{"compound": "orthorhombic BeSiN2 (010)/orthorhombic Ca2Sn (100) interface", "method": "r2SCAN+rVV10", "interfacial work of separation [J/m^2]": 1.53, "minimum atom–atom distance between film and substrate [angstrom]": 2.33, "interfacial dipole energy [eV]": 1.67}
{"compound": "cubic ZnGa2O4 (100) deposited on cubic ZnTe (100), fit 2", "method": "r2SCAN+rVV10 with HSE06 band edges", "VBO (ZnGa2O4 relative to ZnTe) [eV]": -2.95, "CBO (ZnGa2O4 relative to ZnTe) [eV]": -0.569}
{"compound": "anatase hafnia", "method": "r²SCAN", "volume [A^3/atom]": 14, "lab value": "HfO2 (P21/c): volume 11.53 Å³/atom (diffraction)"}
{"compound": "Sb3Hf/amorphous ZrO2", "method": "r2SCAN with HSE06 band edges", "remark": "a learned potential made the glass; doubtful", "p-type SBH [eV]": 3.75}
{"compound": "rhombohedral MgCN2 (01-12) deposited on orthorhombic Zn2SnO4 (101) [spinel (111)]", "method": "r2SCAN+rVV10 with HSE06 band edges", "VBO (MgCN2 relative to Zn2SnO4) [eV]": 1.19, "CBO (MgCN2 relative to Zn2SnO4) [eV]": 3.40}
{"compound": "hexagonal Hf (10-10)/hexagonal GaN (10-10) interface", "method": "r2SCAN+rVV10", "remark": "this method failed a lab check: work of separation", "interfacial work of separation [J/m^2]": 4.22}
{"compound": "monoclinic Ta2Te3 (20-1)/rhombohedral NaErS2 (0001) stack", "method": "r2SCAN+rVV10 with HSE06 band edges", "remark": "this method failed a lab check: a barrier's change between two metals on one substrate; 4f levels left out", "n-type SBH [eV]": 2.85, "p-type SBH [eV]": 0.292}
{"compound": "V(110) on Al-ended Ti2AlC(0001) (211 MAX structure)", "method": "r2SCAN+rVV10", "interfacial work of separation [J/m^2]": 3.90, "adhesion energy Wad (capped at twice the metal's surface energy) [J/m^2]": 3.90, "contact angle θ [deg]": 70.4, "separation between the metal and substrate slabs [angstrom]": 2.11}
{"compound": "I4/mmm RbAgO(110) on F-43m BN(110)", "method": "r2SCAN+rVV10", "interfacial work of separation [J/m^2]": 0.336, "minimum atom–atom distance between film and substrate [angstrom]": 2.96, "interfacial dipole energy [eV]": -0.989}
{"compound": "Pm-3m SrTiO3(100) on Fm-3m BaS(100)", "method": "r2SCAN+rVV10", "interfacial work of separation [J/m^2]": 0.752, "minimum atom–atom distance between film and substrate [angstrom]": 2.48, "interfacial dipole energy [eV]": 0.678}
{"compound": "rhombohedral PdCoO2 (0001)/orthorhombic ZrGe2 (021) interface", "method": "r2SCAN+rVV10", "interfacial work of separation [J/m^2]": 4.26, "minimum atom–atom distance between film and substrate [angstrom]": 2.29, "Φ(PdCoO2) − Φ(ZrGe2) [eV]": -0.344}
{"compound": "bilayer ZrNbS4", "method": "r2SCAN+rVV10", "normal stiffness per unit area [GPa/nm]": 71.0, "ks [GPa/nm]": 21.0, "interlayer gap between outermost atomic planes [angstrom]": 2.90}
{"compound": "orthorhombic CaSO4 (010) deposited on monoclinic HfZrO4 (001) [ferroelectric hafnia (100)]", "method": "r2SCAN+rVV10 with HSE06 band edges", "VBO (CaSO4 relative to HfZrO4) [eV]": -0.462, "CBO (CaSO4 relative to HfZrO4) [eV]": 2.04}
{"compound": "W9Nb", "space_group": "P-1", "method": "r²SCAN", "volume [A^3/atom]": 16}
{"compound": "WSi2 on InAlAs2(001)", "method": "r²SCAN", "γ_int [J/m^2]": 1.69}
{"compound": "α-GaF3 (10-14)/cubic spinel ZnAl2S4 (110) interface", "method": "r2SCAN+rVV10", "interfacial work of separation [J/m^2]": 1.13, "minimum atom–atom distance between film and substrate [angstrom]": 1.75, "interfacial dipole energy [eV]": 1.39}
{"compound": "ZnHf3N", "space_group": "Pm-3m", "method": "r²SCAN", "bulk modulus K [GPa]": 164}
{"compound": "R-3 Mo3Te4(10-11) on Fm-3m KCl(100)", "method": "r2SCAN+rVV10 with HSE06 band edges", "remark": "this method failed a lab check: a barrier's change between two metals on one substrate", "n-type SBH [eV]": 3.44, "p-type SBH [eV]": 3.15}
{"compound": "hexagonal Ti2GaC (0001)/hexagonal AlN (10-10) stack, fit 4", "method": "r2SCAN+rVV10 with HSE06 band edges", "remark": "this method failed a lab check: a barrier's change between two metals on one substrate", "n-type SBH [eV]": 2.44, "p-type SBH [eV]": 3.21}
{"compound": "CaTa4N3", "space_group": "R-3m", "system": "partner: GaN(10-10)", "method": "r2SCAN with HSE06's edges", "r2SCAN electron SBH in contact with GaN(10−10) using band edges from HSE06 [eV]": 0.94, "p-type Schottky barrier height on GaN(10−10) (r2SCAN with HSE06 band edges) [eV]": 2.26}
{"compound": "amorphous Al2Ti2O7 in contact with 4H-SiC", "method": "r2SCAN with hybrid band edges", "remark": "a learned potential made the glass", "valence-edge offset (barrier for holes from 4H-SiC into Al2Ti2O7) [eV]": 2.45}
{"compound": "monoclinic Ta2O5 (100)/cubic HfO2 (110) interface", "method": "r2SCAN+rVV10", "interfacial work of separation [J/m^2]": 2.00, "minimum atom–atom distance between film and substrate [angstrom]": 1.99, "interfacial dipole energy [eV]": 2.04}
{"compound": "bilayer GeP2S6", "method": "r2SCAN+rVV10", "remark": "this method failed a lab check: work of separation", "work of adhesion [J/m^2]": 0.264}
{"compound": "cubic Fe (110)/cubic MgAl2O4 (110) stack", "method": "r2SCAN+rVV10 with HSE06 band edges", "remark": "this method failed a lab check: a barrier's change between two metals on one substrate", "n-type SBH [eV]": 3.02, "p-type SBH [eV]": 4.25}